DFT results

We ran GLLB-SC on CdHgZn2S4 [I-42m] and found that its electron effective mass is 0.15 electron masses.

We ran SevenNet-0 (machine-learned potential) on NbZrCrN₃ [I4mm, tetragonal] and found that its shear modulus (Hill average) is 96.04 GPa, its Young's modulus (Hill average) is 257.6 GPa, its elastic constant C11 is 390.5 GPa, its elastic constant C12 is 288.1 GPa, its elastic constant C13 is 122.5 GPa and its elastic constant C33 is 589.8 GPa.

We ran MACE-MPA-0 (machine-learned potential) on Sc3RuGa3Ge2 [P-62m] and found that its shear modulus (Hill average) is 50.26 GPa, its Young's modulus (Hill average) is 128.6 GPa, its elastic constant C11 is 146.7 GPa, its elastic constant C12 is 60.39 GPa, its elastic constant C13 is 76.24 GPa and its elastic constant C33 is 156.4 GPa.

We ran DFT-HSE06 on RuCoNi2Si8 [R-3m] (-2% uniaxial strain along [1-100]) and found that its calculated band gap is 0.0 eV.

We ran rSCAN on C₁₀H₈N₂ [P2₁/c, monoclinic] (+3% uniaxial deformation along [001], cell otherwise fixed) (remark: doubtful) and found that its hole mass (harmonic mean over directions) is 4.360 m_e.

We ran DFT-HSE06 on CoRu₇W₂ [P3m1, trigonal] and found that its density of states within about 0.2 eV of the Fermi level is 0.609 states/eV per atom, its spin polarisation near the Fermi level is -1.71 % and its largest spin moment on one atom is 2.042 μB.

We ran DFT-PBEsol on HfHgN₂ [P3m1, trigonal] and found that its calculated band gap is 0.3 eV.

When PbGeSi [P-3m1, trigonal] is calculated with DFT-PBEsol, the volume is 26 Å³ per atom.

We ran DFT-PBEsol on Al₈As₇Sb [I-42m, tetragonal] and found that its volume is 24 Å³ per atom.

We ran MACE-MPA-0 (machine-learned potential) on Pd₃SnTe₆ [R3m, rhombohedral] and found that its bulk modulus is 43 GPa.

We ran PET-MAD-S 1.6 (machine-learned potential) on IrLaMgGe₂ [I-4m2, tetragonal] (uniaxial [001] strain of +1.2%) and found that its volume is 20 Å³ per atom.

We ran PBEsol+SOC on MgCoIrSn [F-43m] and found that its calculated band gap is 0.0 eV.

When Nb2PtAl3 [R-3m] is calculated with TASK, the density of states within about 0.2 eV of the Fermi level is 0.399 states/eV per atom.

When Ti3Pt4 [I4/mmm] is calculated with DFT-r2SCAN, the density of states within about 0.2 eV of the Fermi level is 0.679 states/eV per atom, the shear modulus (Hill average) is 67.55 GPa, the Young's modulus (Hill average) is 181.2 GPa, the elastic constant C11 is 231.1 GPa, the elastic constant C12 is 180.6 GPa and the elastic constant C13 is 144.9 GPa.

When NpNa₅O₆ [C2/m, monoclinic] is calculated with r2SCAN+D3(BJ)+SOC, the volume is 12 Å³ per atom. Experimentally, it has a volume of 13.07 Å³/atom (298 K, diffraction).

When In₄BaGeSi₂ [P4/mmm, tetragonal] is calculated with DFT-PBEsol, the calculated band gap is 0.0 eV.

When Cd2Pb3S3Se2 [Imm2] (on the lattice of Mg2Pb3S3Se2) is calculated with DFT-PBEsol, the calculated smallest direct gap is 0.716 eV.

When La2Cu2PbSn [P-6m2] (+1.6% biaxial strain in the (0001) plane, other dimensions held) is calculated with DFT-r2SCAN, the mean distance to the nearest neighbour is 2.934 Å, the shortest distance from Pb to its first shell of neighbours is 2.700 Å and the longest distance from Pb to its first shell of neighbours is 2.700 Å.

When Sn3O4 [P21/c] (-0.75% uniaxial strain along [001]) is calculated with B3LYP, the calculated band gap is 3.1 eV. In experiments on Sn3O4 (P21/c), the band gap is 2.61 eV (nanostructure, diffuse reflectance).

We ran r2SCAN-L on InAu₂Zr₃ [P4/mmm, tetragonal] (uniaxial [001] strain of -1%) and found that its density of states within about 0.2 eV of the Fermi level is 0.915 states/eV per atom and its uniaxial stress, positive in tension is -0.707 GPa.

We ran DFT-HSE06 on Ag₅Pd₄ [Immm, orthorhombic] (biaxially strained by +3% in the (100) plane, cell otherwise fixed) and found that its density of states within about 0.2 eV of the Fermi level is 0.240 states/eV per atom, its energy relative to the unstrained cell is 22.48 meV/atom and its mean in-plane stress, positive in tension is 6.612 GPa.

When YCuS₂ [P-4m2, tetragonal] is calculated with DFT-PBEsol (remark: without LO-TO splitting), the highest zone-center phonon is 316 cm⁻¹.

When Ba2CuCl6 [I4/mmm] is calculated with DFT-PBEsol, the volume is 24 Å³ per atom.

When Al₂In₃Sb₃As₂ [Cm, monoclinic] ((001) biaxial strain, ε = -2%) is calculated with DFT-HSE06, the volume is 29 Å³ per atom.